First-principles data

trigonal BaMoWO₆ (P3̄1m) by hybrid DFT (HSE06) => highest spin magnetic moment among all atomic sites 1.217 Bohr magnetons
tetragonal Pd₄Ag₂MgZn (P4/mmm) by r²SCAN+SOC => heat of formation -0.4 eV atom⁻¹
trigonal In₂PAs (P3m1) by WC => calculated bandgap 0.0 eV
orthorhombic YGeNO₂ (Imma) by SevenNet-l3i5+D3(BJ) (machine-learned potential) (remark: without LO-TO splitting) => highest-frequency Γ mode without LO–TO splitting 776 cm-1
orthorhombic In₂O₃ (Pnma) by hybrid DFT (HSE06) => calculated minimum direct energy gap 1.685 eV; vs experimental value: In2O3 (cubic, Ia-3): band gap = 2.8 eV
In2Y2B3N7 (Imm2) by optB88-vdW (remark: doubtful: it includes the strain energy of another functional's geometry) => heat of formation -0.6 eV atom⁻¹
orthorhombic Sn₂MgO₃ (Pmn2₁), +2% biaxial strain in the (001) plane, other dimensions held by r²SCANh => calculated minimum direct energy gap 2.464 eV, median energy of optical excitations 5.214 eV
cubic Co₂NiAl (Fm3̄m), +1.6% uniaxial strain along [111] by DFT-PBEsol => magnetic moment per atom 0.6 Bohr magnetons per atom
orthorhombic InB₃N₂As₂ (Pmm2) by HSE06+D3 => calculated minimum direct energy gap 0.587 eV
hexagonal Pu₂Ir (P6̄2m) by DFT-PBEsol => average volume per atom 22 Å3/atom
Ruddlesden-Popper Sr₂TiO₄, +3% shear strain between [110] and [001] by DFT-PBEsol => calculated minimum direct energy gap 2.103 eV
tetragonal IrNi₂Cu₂Al₅ (P4mm) by PET-OMat-S (machine-learned potential) => lowest q = 0 optical phonon frequency ν_opt (minus sign if imaginary) 69.82 cm-1
tetragonal Ba₃ScPt₄ (P4/mmm) by LDA (VWN) => N(E) within ~0.2 eV of E_F 0.297 states/eV per atom
scheelite-type SrMoO₄ (I4₁/a), at 4 GPa by DSH => calculated bandgap 6.9 eV
rutile-type NiF₂ by MACE-MPA-0 (machine-learned potential) (remark: not the ground state) => average volume per atom 11 Å3/atom; vs experimental value: volume = 11.11 Å³/atom (diffraction)
tetragonal Pu₃Si₂ (P4/mbm) by PET-OMat-S (machine-learned potential) => heat of formation -0.5 eV atom⁻¹
Ni6AgCu (C2/m) by DFT-PBEsol => lowest q = 0 optical phonon frequency ν_opt (minus sign if imaginary) 118.8 cm-1
C14H24Ge2 (C2/m) by r²SCAN+D3(BJ) => calculated minimum direct energy gap 4.899 eV
tetragonal Lu₂InGa₂N₅ (I4mm) by DFT-PBEsol => absorption edge at α = 10 μm⁻¹ 2.469 eV, R(589 nm) 29.61 %, RI at 589 nm 3.343, extinction coefficient at 589 nm 0.368, RI at 193 nm 2.192, extinction coefficient at 193 nm 1.746
WMoRuCo5 (P1) by DFT (r2SCAN) => ρ 11.96 g cm⁻³, average nearest-neighbor distance ⟨d_NN⟩ 2.497 Å, unit-cell parameter a 6.570 Å, b-axis length 6.576 Å, cell parameter along the c axis 6.576 Å
B2 AgLa by r²SCAN+SOC => calculated bandgap 0.0 eV; vs experimental value: band gap = 0 eV (a metal, no gap)
tetragonal CaSc₂Pt₃ (P4/mmm) by DFT-PBEsol => elastic tensor component C33 163.3 GPa, elastic tensor component C44 46.93 GPa, Hill-averaged Poisson ratio 0.352, v_L (polycrystal) 3.878 km/s, transverse wave speed c_T in a polycrystalline solid 1.855 km/s, Debye temperature from elastic constants 235.1 K
tetragonal CdHfN₂ (I4₁/amd) by PET-MAD-S 1.6 (machine-learned potential) => compression modulus 185 GPa
trigonal Mg₄Pb (P3̄m1) by MACE-MPA-0 (machine-learned potential) => arithmetic mean of the Voigt and Reuss shear moduli 13.01 GPa, polycrystalline Young's modulus (Hill) 34.97 GPa, elastic tensor component C11 55.83 GPa, elastic tensor component C12 31.03 GPa, elastic tensor component C13 25.36 GPa, elastic tensor component C33 62.14 GPa